Q: What does LDA give for MoAl (Cmmm) (+4.5% uniaxial strain along [100], other dimensions held)?
A: The near-Fermi-level density of states (DOS, window half-width ≈ 0.2 eV) is 0.671 states/eV per atom.

Q: What does AM05 give for TaTi3Si3Ge (Pm)?
A: The near-Fermi-level density of states (DOS, window half-width ≈ 0.2 eV) is 0.599 states/eV per atom.

Task: estimate the PBE+D3(BJ) result for VSnS3Se (P3m1) (+3.6% shear strain between [11-20] and [1-100]) (remark: doubtful: the average over energy may be far from the value at the Fermi level itself, and can even change the other way).
Answer: near-Fermi-level density of states (DOS, window half-width ≈ 0.2 eV) 0.263 states/eV per atom

Task: estimate the LDA result for CoNiO3 (R-3) (-1.5% biaxial strain in the (0001) plane).
Answer: near-Fermi-level density of states (DOS, window half-width ≈ 0.2 eV) 0.803 states/eV per atom and largest local magnetic moment (spin contribution) 0.000 μB

Q: What does rSCAN give for PdPtMn2 (F-43m) (remark: not the ground state)?
A: The near-Fermi-level density of states (DOS, window half-width ≈ 0.2 eV) is 0.682 states/eV per atom, the mean carrier speed at the Fermi energy is 4.475 10⁵ m/s, the electron spin polarization in an energy window around EF is -56.74 % and the largest local magnetic moment (spin contribution) is 4.043 μB.
Experimentally, PdPtMn2 (L1_0 (CuAu-I type), Pt/Pd disordered, P4/mmm) has an ordered moment of 4.093 μB (for Mn, 296 K, neutron powder diffraction).

Task: estimate the LDA result for FeSb2 (iron diantimonide) (I4/mcm) (remark: not the ground state).
Answer: near-Fermi-level density of states (DOS, window half-width ≈ 0.2 eV) 1.012 states/eV per atom, electron spin polarization in an energy window around EF -47.65 % and largest local magnetic moment (spin contribution) 1.822 μB

Task: estimate the r2SCAN result for B32 LiIn (remark: doubtful).
Answer: near-Fermi-level density of states (DOS, window half-width ≈ 0.2 eV) 0.129 states/eV per atom

Task: estimate the PBE+rVV10L result for full-Heusler Co2FeAl (remark: doubtful).
Answer: near-Fermi-level density of states (DOS, window half-width ≈ 0.2 eV) 0.255 states/eV per atom and electron spin polarization in an energy window around EF 69.45 %

Task: estimate the BLYP result for Ni2PdIn3 (Cmmm) (+3% biaxial strain in the (001) plane).
Answer: near-Fermi-level density of states (DOS, window half-width ≈ 0.2 eV) 0.556 states/eV per atom

Q: What does PBEsol give for La2ScTiO6 (P4/mmm)?
A: The near-Fermi-level density of states (DOS, window half-width ≈ 0.2 eV) is 0.371 states/eV per atom.

Q: What does PBEsol give for MnZnTe2 (R3m) (on the lattice of CoZnTe2)?
A: The near-Fermi-level density of states (DOS, window half-width ≈ 0.2 eV) is 0.486 states/eV per atom, the mean carrier speed at the Fermi energy is 2.692 10⁵ m/s, the electron spin polarization in an energy window around EF is -46.01 % and the largest local magnetic moment (spin contribution) is 3.867 μB.

Task: estimate the LDA result for GeSi3C3Sn (Pm) (at 7.5 GPa).
Answer: near-Fermi-level density of states (DOS, window half-width ≈ 0.2 eV) 0.109 states/eV per atom

Task: estimate the rVV10 result for MoReS4 (P-6m2) (at 1 GPa).
Answer: near-Fermi-level density of states (DOS, window half-width ≈ 0.2 eV) 0.564 states/eV per atom, electron spin polarization in an energy window around EF 18.74 % and largest local magnetic moment (spin contribution) 0.305 μB

Q: What does PBE give for Nb3V3Sn2 (R32)?
A: The near-Fermi-level density of states (DOS, window half-width ≈ 0.2 eV) is 1.338 states/eV per atom.

Task: estimate the RPBE result for ordered Hf0.25Zr0.75C (Pm-3m) (+2.4% biaxial strain in the (110) plane).
Answer: near-Fermi-level density of states (DOS, window half-width ≈ 0.2 eV) 0.143 states/eV per atom

Task: estimate the RPBE result for Co2PtSi6 (Immm) (on the lattice of Co2NiSi6).
Answer: near-Fermi-level density of states (DOS, window half-width ≈ 0.2 eV) 0.238 states/eV per atom

Q: What does r2SCAN give for Ti2Ru3RhAl2 (P4/mmm) (-2% biaxial strain in the (001) plane)?
A: The near-Fermi-level density of states (DOS, window half-width ≈ 0.2 eV) is 0.286 states/eV per atom and the average in-plane stress (tensile positive) is -9.698 GPa.

Task: estimate the r²SCAN+rVV10 result for BiAs (R3m) (on the lattice of SbAs).
Answer: near-Fermi-level density of states (DOS, window half-width ≈ 0.2 eV) 0.048 states/eV per atom

Q: What does PBEsol give for Ta2V3CN4 (P3m1)?
A: The near-Fermi-level density of states (DOS, window half-width ≈ 0.2 eV) is 0.377 states/eV per atom.

Task: estimate the PBEsol result for TiBiFe2O6 (R3) (+1.5% biaxial strain in the (0001) plane).
Answer: near-Fermi-level density of states (DOS, window half-width ≈ 0.2 eV) 0.774 states/eV per atom, largest local magnetic moment (spin contribution) 3.549 μB, E_strain 3.768 meV atom⁻¹ and average in-plane stress (tensile positive) 3.752 GPa

Task: estimate the PBE result for a free-standing 2D crystal of NbWSe4 (+1% biaxial strain in its plane).
Answer: near-Fermi-level density of states (DOS, window half-width ≈ 0.2 eV) 0.551 states/eV per atom

Task: estimate the PBEsol result for CaIn2Si2 (P4mm) (+2% biaxial strain in the (001) plane).
Answer: near-Fermi-level density of states (DOS, window half-width ≈ 0.2 eV) 0.204 states/eV per atom, E_strain 5.963 meV atom⁻¹ and average in-plane stress (tensile positive) 1.866 GPa

Q: What does PBEsol give for Au3PTe4 (I-42m) (on the lattice of Cu3PTe4)?
A: The near-Fermi-level density of states (DOS, window half-width ≈ 0.2 eV) is 0.188 states/eV per atom.

Task: estimate the LDA result for AuInSn (Cm) (+1% biaxial strain in the (001) plane).
Answer: near-Fermi-level density of states (DOS, window half-width ≈ 0.2 eV) 0.328 states/eV per atom, E_strain 1.147 meV atom⁻¹ and average in-plane stress (tensile positive) 0.940 GPa